- Nb4Ru5Ir (P-1), neutral Nb vacancy (9-fold site), 30-atom cell: PBEsol density of states N(E) averaged over approximately EF ± 0.4 eV 0.769 states/eV per atom
- Al4Cu2Fe (0001) (No. 166), 13.2 Å slab: PBEsol net magnetization 0.10 μ_B/atom
- Pd3CuZn (Cmcm), (001) surface, 8.1 Å film: GAM calculated energy gap 0.00 eV
- Ge2Ni2Zr (No. 139), Al at the Ge position (Al_Ge), on 1 of 10 sublattice sites: HSE06 substitutional energy 0.23 eV
- AuCuNi3Sn2 (Cm): PET-OMat-S (machine-learned potential) VRH shear modulus G 26.76 GPa, VRH Young's modulus 74.29 GPa, ν_VRH 0.388, polycrystalline longitudinal elastic wave velocity vl 3.847 km s⁻¹, speed of sound (shear waves, polycrystal) 1.646 km s⁻¹, Debye temperature from elastic constants 218.9 K
- calcium orthovanadate (Ca3V2O8) (No. 12), Te at the Ca position (Te_Ca) (site 2 of 2), on 1 of 12 sublattice sites: r²SCAN+rVV10 total magnetic moment per cell 2 Bohr magnetons
- antifluorite magnesium germanide (No. 225): r²SCAN compression modulus 57 GPa [experiment: bulk modulus = 54.6 GPa (single crystal, from measured single-crystal elastic constants)]
- Y3NiGa3Si2 (P-62m), (10-10) surface, 17.6 Å film: HSEsol work function 3.07 eV
- La2O2Pd (101) (No. 139), 11.3 Å slab: r²SCAN+D3(BJ)-ATM VBM depth below vacuum 2.00 eV
- KTlCdSnTe4 (I222), (010) surface, 12.6 Å film: PET-MAD-S 1.6 (machine-learned potential) surface energy σ 0.18 J/m^2
- CsNa2F3 (Immm), (010) surface, 11.4 Å film: HSE06 calculated energy gap 6.66 eV
- AlCu2Sc3 (101) (No. 123), 12.3 Å slab: PBEsol work function 3.63 eV
- Al2CoCuNi (11-20) (No. 156), 7.8 Å slab: r²SCAN work function 4.66 eV
- Co3Cu5 (R-3m), (11-20) surface, 6.2 Å film: PBEsol work function 4.59 eV
- Co2SiZn, slab model of the (110) surface, thickness t ≈ 11 Å (ordered-cell indices): HSE06 work function 4.67 eV
- CoSi3Zr3 (No. 12), neutral vacant Zr site (Va_Zr) (8-fold site), 42-atom supercell: HSE06 density of states N(E) averaged over approximately EF ± 0.4 eV 0.407 states/eV per atom
- InMgNiPd (No. 216), Cu at the Pd position (Cu_Pd), 12.5% Cu doping: PBEsol density of states N(E) averaged over approximately EF ± 0.4 eV 0.487 states/eV per atom
- N8TaY3Zr3 (No. 166), Pb at the Zr position (Pb_Zr), on 1 of 12 sublattice sites: SG4 (remark: doubtful: it includes the strain energy of another functional's geometry) substitutional energy 6.91 eV
- Ti6CuAl (P-6m2), neutral Ti interstitial, 24-atom cell, from the pure elements: r²SCAN+D3(BJ)-ATM defect formation enthalpy ΔHf 2.12 eV
- S3TeW2 (No. 160): rev-vdW-DF2 mean atomic volume 19.7 Å³/atom
- AlAu (No. 62), Zn at the Al position (Zn_Al), 6.25% Zn doping: r²SCAN density of states N(E) averaged over approximately EF ± 0.4 eV 0.223 states/eV per atom
- Ag2Au8Sc (No. 12): PBEsol (remark: without LO-TO splitting) highest-frequency Γ mode without LO–TO splitting 231 cm⁻¹
- Mg2YAg (Cmcm): r²SCAN+rVV10 density of states N(E) averaged over approximately EF ± 0.4 eV 0.582 states/eV per atom
- In3ScZr2 (No. 65): PET-OMat-S (machine-learned potential) formation energy from the elements -0.36 eV per atom